{"compound": "hexagonal ordered W₀.₅Mo₀.₅S₂", "space_group": "P-6m2, #187", "system": "+2.25% (0001) biaxial strain, out-of-plane dimension fixed", "method": "optB88-vdW", "lowest optical phonon at the zone centre (negative if imaginary) [cm⁻¹]": 29.30}
{"compound": "Cd2Zn3S3Se2", "space_group": "R3m", "system": "+0.8% biaxial strain in the (0001) plane", "method": "DFT-LDA", "volume [Å³ per atom]": 22.2}
{"compound": "W3MoSe4Te4", "space_group": "Pmm2", "method": "rev-vdW-DF2", "calculated band gap [eV]": 0.70}
{"compound": "θ-aluminium oxide", "space_group": "C2/m, #12", "method": "DFT (PBE)", "density [g/cm³]": 3.509, "mean distance to the nearest neighbour [Å]": 1.803, "lattice constant a [Å]": 11.93, "lattice constant b [Å]": 2.941, "lattice constant c [Å]": 5.671, "β of the conventional cell [°]": 104.0, "measured": "density 3.69 g/cm³ (θ), a = 11.86, c = 5.63 Å (powder, X-ray diffraction, on the paper's own axes)"}
{"compound": "rhombohedral Ca2 O6 Sn1 Ti1", "space_group": "R3m, #160", "method": "MACE-MPA-0 (machine-learned potential)", "energy of formation [eV per atom]": -2.74}
{"compound": "orthorhombic Ca1 Cd1 I1 Sb1", "space_group": "Pmm2, #25", "system": "at a pressure of 1 GPa", "method": "DFT (PBE)", "lattice constant a [Å]": 4.959, "lattice constant b [Å]": 5.403, "lattice constant c [Å]": 6.275, "density [g/cm³]": 3.962, "mean distance to the nearest neighbour [Å]": 2.897, "mean distance from the Sb site to its 4 nearest neighbours [Å]": 2.891}
{"compound": "InAl3O6", "space_group": "R3", "system": "+2% biaxial strain in the (0001) plane", "method": "MACE-MPA-0 (machine-learned potential)", "volume [Å³ per atom]": 10.0}
{"compound": "tetragonal Ca1 O6 Sc2 Zr1", "space_group": "P4/mmm, #123", "method": "DFT (PBEsol)", "volume [Å³ per atom]": 12.2}
{"compound": "B4 magnesium sulphide", "method": "DFT (PBE)", "shear modulus (Hill average) [GPa]": 19.46, "Young's modulus (Hill average) [GPa]": 52.31, "elastic constant C11 [GPa]": 84.56, "elastic constant C12 [GPa]": 46.51, "elastic constant C13 [GPa]": 39.99}
{"compound": "WS2", "system": "sheet", "method": "revPBE", "calculated smallest direct gap [eV]": 1.760}
{"compound": "tetragonal Ag1 In1 Pt6", "space_group": "P4/mmm, #123", "system": "-2% equibiaxial strain in (110)", "method": "r2SCAN meta-GGA", "density of states within about 0.2 eV of the Fermi level [states/eV per atom]": 0.818, "energy relative to the unstrained cell [meV/atom]": 9.483, "mean in-plane stress, positive in tension [GPa]": -4.619}
{"compound": "monoclinic C1 N4 Zr5", "space_group": "C2/m, #12", "system": "+2% equibiaxial strain in (001)", "method": "DFT (PBEsol)", "calculated band gap [eV]": 0.00}
{"compound": "NiTa2", "space_group": "Fm-3m", "method": "DFT (PBEsol)", "density [g/cm³]": 13.73, "mean distance to the nearest neighbour [Å]": 2.547, "lattice constant a [Å]": 5.881, "mean distance from the Ta site to its 4 nearest neighbours [Å]": 2.547}
{"compound": "hexagonal Na1 Pd10 Y1", "space_group": "P6/mmm, #191", "system": "uniaxial strain ε = -1.6% along [0001]", "method": "SevenNet-l3i5 (machine-learned potential)", "energy relative to the unstrained cell [meV/atom]": 2.684, "uniaxial stress, positive in tension [GPa]": -2.906}
{"compound": "cubic gold dioxide", "space_group": "Fd-3m, #227", "method": "WC", "remark": "doubtful", "density of states within about 0.4 eV of the Fermi level [states/eV per atom]": 0.975}
{"compound": "wurtzite magnesia", "system": "-1.5% equibiaxial strain in (11-20)", "method": "HSE06 hybrid DFT", "calculated band gap [eV]": 5.10, "measured": "unstrained MgO (Fm-3m): band gap 7.8 eV"}
{"compound": "orthorhombic Al2 As3 In2 P1", "space_group": "Amm2, #38", "method": "PET-OMat-S (machine-learned potential)", "energy relative to the Fmm2 order [meV/atom]": 3.375}
{"compound": "tetragonal Ba2 Hg1 O4 Zn1", "space_group": "P4/mmm, #123", "system": "-1% equibiaxial strain in (001)", "method": "MACE-MPA-0 (machine-learned potential)", "volume [Å³ per atom]": 19.1}
{"compound": "trigonal ordered CdSe₀.₅Te₀.₅", "space_group": "P3m1, #156", "method": "r2SCAN meta-GGA", "calculated smallest direct gap [eV]": 0.607}
{"compound": "lead monoxide", "system": "two-dimensional crystal, both in-plane lattice constants changed by +1%", "method": "PBEsol+SOC", "calculated band gap [eV]": 2.33}
{"compound": "ordered Sn₀.₅Ge₀.₅O", "system": "two-dimensional crystal", "method": "DFT-LDA", "remark": "doubtful: it relaxed to a cell whose proportions differ from the given one's by over 8%", "ionization potential [eV]": 5.54}
{"compound": "HfMn3Fe3SiGe5", "space_group": "P2", "system": "-0.8% biaxial strain in the (100) plane", "method": "AM05", "net moment [μB per atom]": 0.70}
{"compound": "trigonal ordered Mg₀.₅Cd₀.₅Se", "space_group": "P3m1, #156", "system": "+0.75% equibiaxial strain in (11-20)", "method": "DFT (PBE)", "energy relative to the unstrained cell [meV/atom]": 0.563, "mean in-plane stress, positive in tension [GPa]": 0.503}
{"compound": "monoclinic As2 Ga6 P1 Sb3", "space_group": "Pm, #6", "method": "PET-MAD-S 1.6 (machine-learned potential)", "elastic Debye temperature [K]": 296.3}
{"compound": "orthorhombic Al3 As1 Sb2", "space_group": "Imm2, #44", "method": "PET-MAD-S 1.6+D3(BJ) (machine-learned potential)", "energy of formation [eV per atom]": -0.33}
{"compound": "rock-salt MgSe", "space_group": "Fm-3m", "method": "PET-OMat-S (machine-learned potential)", "bulk modulus [GPa]": 63, "measured": "bulk modulus 62.8 GPa (powder, energy-dispersive X-ray diffraction under pressure)"}
{"compound": "HfZr3O8", "space_group": "Pm", "system": "-1.2% biaxial strain in the (001) plane", "method": "MACE-MPA-0+D3(BJ) (machine-learned potential)", "energy relative to the unstrained cell [meV/atom]": 2.993, "mean in-plane stress, positive in tension [GPa]": -3.359}
{"compound": "Fe2InO4", "space_group": "R-3m", "system": "+1.5% biaxial strain in the (0001) plane", "method": "DFT (PBEsol)", "lattice constant a [Å]": 3.418, "lattice constant c [Å]": 24.90, "density [g/cm³]": 5.743, "mean distance to the nearest neighbour [Å]": 2.013, "shortest distance from Fe to its first shell of neighbours [Å]": 1.977, "longest distance from Fe to its first shell of neighbours [Å]": 2.147, "measured": "unstrained Fe2InO4 ((1,1)-type, R-3m): a = 3.337 Å"}
{"compound": "hexagonal B2 C2 Cd3 Ge3", "space_group": "P-6m2, #187", "method": "DFT (PBE)", "calculated band gap [eV]": 0.00}
{"compound": "Na3B2V3O12", "space_group": "P31m", "method": "r2SCAN meta-GGA", "largest spin moment on one atom [μB]": 0.000}
{"compound": "perovskite SrTaNO₂", "system": "+3% equibiaxial strain in (100)", "method": "r2SCAN meta-GGA", "remark": "doubtful", "mean electron mass [electron masses]": 0.43}
{"compound": "vanadium ditelluride", "system": "two-dimensional crystal, both in-plane lattice constants changed by +2%", "method": "DFT-LDA", "work function [eV]": 4.90}